When MgTa2O6 (P42/mnm) (-1.6% uniaxial strain along [001]) is calculated with GGA-PBE, the directional harmonic mean hole mass ⟨1/m_h*⟩⁻¹ is 1.956 m_0.

We ran PET-OMat-S (machine-learned potential) on AlVC₂ (P3m1, trigonal) and found that its min. optical phonon freq. at Γ (imag. as negative) is 128.7 cm^-1.

We ran GFN1-xTB (tight binding) on InGaAl₂P₄ (R3m, rhombohedral) ((0001) plane strained biaxially by -3%, remaining dimensions unchanged) and found that its strain energy is 23.29 meV atom⁻¹ and its average in-plane normal stress (+ tensile, − compressive) is -5.885 GPa.

When ZrSi₂N₄ (P2₁/m, monoclinic) is calculated with GFN1-xTB (tight binding), the average volume per atom is 12.8 Å3/atom.

When ordered PtGe₀.₅Si₀.₅ (Pmc2₁, orthorhombic) is calculated with MS2 (remark: doubtful: it includes the strain energy of another functional's geometry), the formation enthalpy is -0.50 eV atom⁻¹.

When TaCu (P-6m2, hexagonal) is calculated with PET-OMat-S (machine-learned potential), the bulk modulus is 161 GPa.

When zinc blende germanium carbide is calculated with revPBE+D3(BJ), the calculated direct gap E_g,dir is 4.186 eV.

We ran HSEsol on stannite CZTSe ((100) biaxial strain, ε = +1%) and found that its calculated band gap is 0.36 eV. Experiment gives unstrained Cu2ZnSnSe4 (kesterite, I-4) a band gap of 1.0 eV (approximate value).

When MnTaS₄ (P-6m2, hexagonal) (pressure: 0.5 GPa) is calculated with rev-vdW-DF2, the density of states within about 0.2 eV of the Fermi energy is 0.686 states/eV per atom, the spin polarisation of the electronic states near the Fermi level is 31.77 % and the maximum site-projected spin moment is 1.256 μB.

When cubic SrZrO3 (Pm-3m) (at 6 GPa) is calculated with PBE0@PBE, the calculated direct gap E_g,dir is 6.302 eV.

When C (Ia-3) is calculated with GW (G₀W₀@PBE), the calculated direct gap E_g,dir is 3.693 eV. Measurements on C (diamond, Fd-3m) find a smallest direct gap of 7.3 eV (298 K).

We ran GGA-PBEsol on YAlN₂ (P-3m1, trigonal) (remark: without LO-TO splitting) and found that its maximum zone-center phonon frequency (no LO-TO splitting) is 671 cm^-1.

We ran GGA-PBEsol on Ti₅CN₄ (R-3m, rhombohedral) ((11-20) biaxial strain, ε = -2%) and found that its density of states within about 0.2 eV of the Fermi energy is 0.365 states/eV per atom, its strain energy is 15.04 meV atom⁻¹ and its average in-plane normal stress (+ tensile, − compressive) is -13.01 GPa.

We ran LDA on Fe3CoNi8 (P2/m) (+3% biaxial strain in the (010) plane) and found that its magnetic moment per atom is 1.22 μ_B/atom.

We ran PET-OMAD-S (machine-learned potential) on RbBiO₃ (Pm-3m, cubic) (remark: without LO-TO splitting) and found that its maximum zone-center phonon frequency (no LO-TO splitting) is 494 cm^-1.

We ran GGA-PBE on MoTaS₂Se₂ (P-6m2, hexagonal) (remark: doubtful: it includes the strain energy of another functional's geometry) and found that its formation enthalpy is -0.86 eV atom⁻¹.

When cubic dititanium carbide ((110) biaxial strain, ε = -0.8%) is calculated with GFN1-xTB (tight binding), the strain energy is 1.304 meV atom⁻¹ and the average in-plane normal stress (+ tensile, − compressive) is -2.560 GPa.

We ran GGA-PBEsol on Mo₃Fe₃Sn₂ (Amm2, orthorhombic) (under uniaxial strain of +2.4% in the [001] direction) and found that its lattice parameter along the a axis is 4.431 angstrom, its b is 5.470 angstrom, its length of lattice vector c is 10.10 angstrom, its ρ_calc is 9.397 g/cm3, its avg. NN distance r_NN is 2.594 angstrom and its min. Sn–1NN distance is 2.742 angstrom.

When Zr3C2 (P63/mmc) is calculated with LDA (remark: doubtful: it includes the strain energy of another functional's geometry), the formation enthalpy is -0.76 eV atom⁻¹.

When ZrSi₂O₆ (C222, orthorhombic) is calculated with r²SCAN (remark: doubtful), the directional harmonic mean hole mass ⟨1/m_h*⟩⁻¹ is 1.914 m_0.

We ran LDA on FeCo₂ (P-6m2, hexagonal) ((0001) biaxial strain, ε = +2.4%) and found that its density of states within about 0.2 eV of the Fermi energy is 1.751 states/eV per atom, its spin polarisation of the electronic states near the Fermi level is 18.37 % and its maximum site-projected spin moment is 1.831 μB.

We ran HSE on a freestanding sheet of Cd₄S₂SeTe (remark: doubtful: the step to a band edge, which was taken from another method's bands, may not hold here) and found that its calculated band gap is 0.00 eV.

When TiO2 (P3221) (+1.6% biaxial strain in the (0001) plane, other dimensions held) is calculated with PBE0, the calculated band gap is 5.48 eV. As measured, unstrained TiO2 (anatase, I41/amd) has a band gap of 3.2 eV (bulk value).

We ran GGA-PBEsol on ordered AlAs₀.₇₅Sb₀.₂₅ (Cm, monoclinic) ((010) biaxial strain, ε = +1.5%) and found that its longest As–X distance (X = first-shell neighbor) is 2.528 angstrom and its (010) out-of-plane strain is -0.894 %.

We ran PBE0@PBE on Sr₂ZnTeO₆ (C2/m, monoclinic) and found that its calculated direct gap E_g,dir is 3.968 eV. Experimentally, it has a band gap of 4.14 eV (powder, 298 K, diffuse reflectance).

When SrHf7 (Pmm2) is calculated with GGA-PBE, the min. optical phonon freq. at Γ (imag. as negative) is 50.22 cm^-1.

When Cd₆RuPtC₂ (P4/mmm, tetragonal) is calculated with GGA-PBE (remark: doubtful: it includes the strain energy of another functional's geometry), the formation enthalpy is 0.92 eV atom⁻¹.

When BaHfSi₃O₉ (P-6c2, hexagonal) ((0001) biaxial strain, ε = -0.8%) is calculated with HSE06@PBE, the calculated direct gap E_g,dir is 6.838 eV.

We ran GGA-PBE on RuRh (C2, monoclinic) ((010) plane strained biaxially by +1%, remaining dimensions unchanged) and found that its density of states within about 0.2 eV of the Fermi energy is 1.018 states/eV per atom.

When OsPb (P213) is calculated with GGA-PBE, the average volume per atom is 19.9 Å3/atom.

When monoclinic zirconium oxide ((010) biaxial strain, ε = -1.5%) is calculated with GGA-PBE, the lattice parameter along the a axis is 5.114 angstrom, the b is 5.308 angstrom, the length of lattice vector c is 5.299 angstrom, the ρ_calc is 5.771 g/cm3, the avg. NN distance r_NN is 2.095 angstrom and the min. O–1NN distance is 2.063 angstrom. Experimentally, ZrO2 (P21/c) has a = 5.151, b = 5.212, c = 5.317 Å (high-resolution neutron powder diffraction, on the paper's own axes). Experimentally, unstrained ZrO2 (monoclinic, P21/c) has a density of 5.89 g/cm³ (298 K).

We ran PBE+D3(BJ) on gallium(II) sulfide (P-6m2, hexagonal) and found that its calculated direct gap E_g,dir is 1.631 eV. Experiment gives GaS (P63/mmc) a smallest direct gap of 2.83 eV (single crystal, 298 K, peak position, possibly excitonic, reflection peak).